{"compound": "CuMn2InS4", "space_group": "I-42m", "method": "MS-PBEl", "effective mass of electrons [m_e]": 0.33}
{"compound": "Zn2Sb2O7", "space_group": "C2/m", "system": "+1.2% uniaxial strain along [001]", "method": "DFT-PBEsol", "average volume per atom [Å^3/atom]": 14}
{"compound": "Au3 Cu1 La2 Sb4", "space_group": "P-4m2, #115", "method": "SCAN+rVV10", "remark": "doubtful", "electronic DOS in a window of about ±0.2 eV centered on the Fermi energy [states/eV per atom]": 0.294}
{"compound": "La4FeCuCo2Ge8", "space_group": "Cm", "system": "at 2.5 GPa", "method": "r²SCAN+rVV10+SOC", "electronic DOS in a window of about ±0.4 eV centered on the Fermi energy [states/eV per atom]": 0.501}
{"compound": "Ba1 Bi1 O6 Rh1", "space_group": "P-31m, #162", "method": "PBEsol+DMFT", "theoretical bandgap [eV]": 0.0}
{"compound": "CdAs2", "space_group": "I4122", "system": "+2% biaxial strain in the (110) plane", "method": "SevenNet-l3i5+D3(BJ) (machine-learned potential)", "strain energy per atom [meV per atom]": 4.203, "mean biaxial stress (tension positive) [GPa]": 1.309}
{"compound": "Cu2 La3", "space_group": "I4/mmm, #139", "method": "SevenNet-l3i5 (machine-learned potential)", "remark": "doubtful: it relaxed to a cell whose proportions differ from the given one's by over 8%; without LO-TO splitting", "ω_max(Γ) [cm⁻¹]": 94}
{"compound": "C10H4N4S4", "space_group": "P21/c", "system": "at 4 GPa", "method": "PBEsol+D3(BJ)", "theoretical min. direct gap [eV]": 1.505, "lab value": "C10H4N4S4 (P21/c) at ambient pressure: optical gap = 2.61 eV (powder, diffuse reflectance)"}
{"compound": "As2 Cu1 Mg2 O8", "space_group": "P-1, #2", "method": "AM05", "remark": "doubtful", "hole eff. mass (directional harmonic avg.) [m_e]": 3.384}
{"compound": "Hg2 Pb1 S1 Se2", "space_group": "P3m1, #156", "method": "vdW-DF-cx", "electronic DOS in a window of about ±0.2 eV centered on the Fermi energy [states/eV per atom]": 0.136}
{"compound": "Co1 Ni3 Pd2", "space_group": "P3m1, #156", "method": "N12", "net magnetization [Bohr magnetons per atom]": 0.6}
{"compound": "AgAlSe2O8", "space_group": "C2/m", "system": "at 2 GPa", "method": "hybrid DFT (HSE06)", "theoretical bandgap [eV]": 3.9}
{"compound": "SrPdNiZn5", "space_group": "Imm2", "method": "MGGAC", "electronic DOS in a window of about ±0.2 eV centered on the Fermi energy [states/eV per atom]": 0.445}
{"compound": "Co1 Ge1 Ni3 Si3", "space_group": "R3, #146", "system": "(0001) biaxial strain, ε = -3%", "method": "DFT-PBEsol", "electronic DOS in a window of about ±0.2 eV centered on the Fermi energy [states/eV per atom]": 0.395, "strain energy per atom [meV per atom]": 21.22, "mean biaxial stress (tension positive) [GPa]": -10.29}
{"compound": "ordered Sn2Ge0.5Si0.5C", "space_group": "Pm, #6", "system": "uniaxial strain ε = +1.5% along [100]", "method": "SevenNet-l3i5 (machine-learned potential)", "strain energy per atom [meV per atom]": 0.849, "uniaxial stress (+ tensile, − compressive) [GPa]": 0.769}
{"compound": "Cu6 Ge1 Se8 W1", "space_group": "F-43m, #216", "method": "DFT (r2SCAN)", "formation energy [eV/atom]": -0.4}